DFT results

Compound	Space group	System	Theory	Volume [A^3/atom]	experiment
Nb2CuCS2	P3m1	at p = 2.5 GPa	DFT-PBEsol	14.1	-
Cu2CdSiS4	I-42m	-	DFT-PBEsol	18.6	Cu2CdSiS4 (Pmn21): volume 19.24 Å³/atom (diffraction)
Cu2ZnIn2Se5	Cm	-	MACE-MPA-0 (machine-learned potential)	25.1	-
InAl4P4N	R3m	-	PET-MAD-S 1.6+D3(BJ) (machine-learned potential)	19.1	-
Li3Mg2BiO6	C2/m	-	DFT-HSE06	9.9	-
ordered Sn0.25Si0.75	P-4m2	-	SCAN	23.2	-
La2STeH2	P-3m1	-	optPBE-vdW	20.7	-
aluminum monoxycarbide	P-4m2	under biaxial strain of +1.5% in the (001) plane	DFT-r2SCAN	11.2	-